Computed values

1. Ag4SiCO6 in C2: DFT-PBE E_f -0.9 eV per atom
2. Ga3PAs2 in P3m1, +1.5% biaxial strain in the (0001) plane: SevenNet-0 (machine-learned potential) (remark: without LO-TO splitting) maximum zone-center phonon frequency (no LO-TO splitting) 337 cm⁻¹
3. LiInSnSb2 in P-4m2: DFT-PBEsol (remark: doubtful: it includes the strain energy of another functional's geometry) E_f 0.0 eV per atom
4. ZnSn3 in P63/mmc: RPBE (remark: doubtful: it includes the strain energy of another functional's geometry) E_f 0.2 eV per atom
5. GeSe, ultrathin sheet, +2.25% uniaxial strain along a shortest lattice vector, other dimensions held: DFT-PBEsol (remark: without LO-TO splitting) maximum zone-center phonon frequency (no LO-TO splitting) 239 cm⁻¹
6. BAlSb2 in P3m1: DFT-PBEsol lowest zone-centre optic mode frequency (negative when imaginary) 48.43 cm⁻¹
7. Ca6ZrO8 in Fm-3m: DFT-PBE electron effective mass m* 0.69 m_0
8. MgCdSn2O6 in R3, -0.75% biaxial strain in the (10-10) plane: HSE06@PBE computed band gap Eg 3.4 eV
9. HfSiO4 in C2: DFT-PBE V/N 23 Å³ per atom [measured: HfSiO4 (I41/amd): volume 10.73 Å³/atom (diffraction)]
10. BiSbS3, sheet, +1.5% uniaxial strain in its plane, at right angles to a shortest lattice vector, other dimensions held: HSE06@PBE computed smallest valence-to-conduction band gap at the same k-point 1.676 eV
11. MgCr2O4 in I4_1/amd: LDA+U computed band gap Eg 2.7 eV [measured: MgCr2O4 (Fd-3m): band gap 3.47 eV (nanostructure, UV-vis absorbance)]
12. Rb2CaHfSe4 in C2/m: DFT-PBEsol V/N 28 Å³ per atom
13. La2O2Te in I4/mmm, on the lattice of Gd2O2Te: DFT-PBEsol average nearest-neighbor distance 2.519 Å, average nearest-neighbor distance at the 4-coordinate La site 2.309 Å
14. Sr2PrCr3O8 in P4/mmm: PBE+U V/N 13 Å³ per atom
15. L12 TiPd3 in Pm-3m, on the lattice of TiZn3: MACE-MPA-0 (machine-learned potential) polycrystalline longitudinal elastic wave velocity vl 5.617 km/s, S-wave velocity of the polycrystalline material 3.077 km/s, Debye temperature (elastic) 412.6 K
16. SiGe in P6_3mc, -3% biaxial strain in the (11-20) plane: DFT-PBEsol energy relative to the unstrained structure 22.10 meV/atom, mean in-plane normal stress in the tension-positive convention -5.469 GPa
17. MnFeNi2P2 in Pmn2_1: DFT-PBE V/N 11 Å³ per atom
18. CsCl-type RuSi in Pm-3m: DFT-PBEsol Hill-averaged Poisson ratio 0.311, polycrystalline longitudinal elastic wave velocity vl 7.110 km/s, S-wave velocity of the polycrystalline material 3.723 km/s, Debye temperature (elastic) 536.7 K
19. ScRuNi2O6 in R3: rSCAN (remark: not the ground state) highest spin moment of any atom 1.927 μ_B
20. Sr2AlNbO6 in P4/mmm: DFT-PBE computed smallest valence-to-conduction band gap at the same k-point 1.102 eV
21. Sn2Ge3C7 in P3m1: SevenNet-0 (machine-learned potential) (remark: doubtful: it relaxed to a cell whose proportions differ from the given one's by over 8%; without LO-TO splitting) maximum zone-center phonon frequency (no LO-TO splitting) 1516 cm⁻¹
22. MgSnF4 in Pmn2_1, on the lattice of MgGeF4: DFT (LDA) computed band gap Eg 3.4 eV
23. β-Ge3N4 in P6_3/m, -1.2% biaxial strain in the (0001) plane: WC computed band gap Eg 2.1 eV
24. PbSi5C6 in P3m1: GFN1-xTB (tight binding) bulk modulus K 184 GPa
25. Sc2O3 in R3m, +2.4% uniaxial strain along [11-20]: CHGNet 0.3.0 (machine-learned potential) energy relative to the unstrained structure 2.621 meV/atom, longitudinal stress in uniaxial tension (+) or compression (−) 2.510 GPa
26. Zr6Co7Al16 in Fm-3m: DFT-PBEsol density of electronic states g(E) within roughly 0.4 eV on either side of the Fermi level 0.720 states/eV per atom
27. Pb2ZrTiO6 in R3m, +0.8% biaxial strain in the (0001) plane: CHGNet 0.3.0 (machine-learned potential) V/N 14 Å³ per atom
28. ZrTe2 in P-3m1, -0.75% biaxial strain in the (0001) plane: DFT (LDA) V/N 27 Å³ per atom
29. CuO in P4_2/mmc, +0.5% biaxial strain in the (001) plane: PET-OMat-S (machine-learned potential) energy relative to the unstrained structure 0.321 meV/atom, mean in-plane normal stress in the tension-positive convention 0.924 GPa
30. EuBi3 in P4/mmm, +1.5% biaxial strain in the (001) plane: DFT-PBEsol magnetic moment per atom 0.0 Bohr magnetons per atom
31. NbSSe in P-3m1: DFT (LDA) (remark: doubtful: it includes the strain energy of another functional's geometry) E_f -1.1 eV per atom
32. TaNbW2Al12 in Pmmm: DFT-PBEsol V/N 15 Å³ per atom